First-principles data

| formula | space group | case | method | remark | result | measured |
|---|---|---|---|---|---|---|
| monoclinic gallium oxide | - | +3% uniaxial strain along [010], other dimensions held | PET-OMAD-S (machine-learned potential) | - | strain energy per atom 9.162 meV/atom; applied uniaxial stress (σ > 0 for tension) 8.890 GPa | - |
| HfWN2 | P-3m1, No. 164 | +0.5% biaxial strain in the (10-10) plane | PBEsol | - | c-axis lattice parameter 5.864 Å; ρ 15.07 g/cm^3; nearest-neighbor distance averaged over all atoms 2.212 Å; shortest bond length from W to its first coordination sphere 2.195 Å; first-shell W bond distance (max.) 2.195 Å; lattice strain perpendicular to the (10-10) planes -0.397 % | - |
| IrPdGe | P-62m, No. 189 | - | MS2 | - | mean atomic volume 14.8 A^3/atom | - |
| Hf3SnO8 | P-4m2, No. 115 | - | revPBE | doubtful: it includes the strain energy of another functional's geometry | E_f -2.76 eV/atom | - |
| orthorhombic-II hafnium oxide | - | -1.5% biaxial strain in the (100) plane | PET-MAD-S 1.6 (machine-learned potential) | - | mean atomic volume 9.7 A^3/atom | unstrained HfO2 (P21/c): volume = 11.53 Å³/atom (diffraction) |
| CuAu-ordered silver indium selenide | - | +3% biaxial strain in the (110) plane | r2SCAN+rVV10 | - | mean atomic volume 27.8 A^3/atom | unstrained AgInSe2 (I-42d): volume = 27.27 Å³/atom (diffraction) |
| BiTe | R-3m | - | GFN1-xTB (tight binding) | doubtful: it relaxed to a cell whose proportions differ from the given one's by over 8% | mean atomic volume 28.6 A^3/atom | BiTe (P-3m1): volume = 33.89 Å³/atom (diffraction) |
| YIn2AlN4 | Pm | - | PET-OMAD-S (machine-learned potential) | - | E_f -0.72 eV/atom | - |
| EuZn2PAs | P3m1, No. 156 | +1.2% shear strain between [11-20] and [1-100] | PBE | - | largest on-site spin moment 6.564 Bohr magnetons; strain energy per atom 0.413 meV/atom; τ 0.511 GPa | - |
| ordered In0.4Al0.6P | Imm2, No. 44 | -1% biaxial strain in the (100) plane | PBEsol | without LO-TO splitting | top zone-centre optical mode 446 cm-1 | - |
| WSTe | R3m, No. 160 | at 2 GPa | GW (G0W0@PBEsol) | - | theoretical band-gap energy 0.70 eV | - |
| Sr2RuHfO6 | I4/m, No. 87 | - | PBE | - | net magnetic moment μ 0.20 μ_B/atom | - |
| NbWSe4 | - | two-dimensional (2D) nanosheet | PBEsol | - | near-Fermi-level density of states (DOS, window half-width ≈ 0.2 eV) 0.590 states/eV per atom | - |
| Sn4S7Se | R3m | +2.4% uniaxial strain along [11-20], other dimensions held | PBEsol | - | theoretical direct band gap 0.806 eV | - |
| RhPtO4 | Cmmm, No. 65 | -1.5% uniaxial strain along [010] | PBEsol | - | lattice constant a 6.338 Å; b-axis length 6.281 Å; c-axis lattice parameter 3.145 Å; ρ 9.601 g/cm^3; nearest-neighbor distance averaged over all atoms 1.950 Å; shortest bond length from Rh to its first coordination sphere 1.933 Å | - |
| ordered Al0.5Ga1.5O3 | Cm, No. 8 | +1.5% biaxial strain in the (001) plane | GFN1-xTB (tight binding) | - | mean atomic volume 11.3 A^3/atom | - |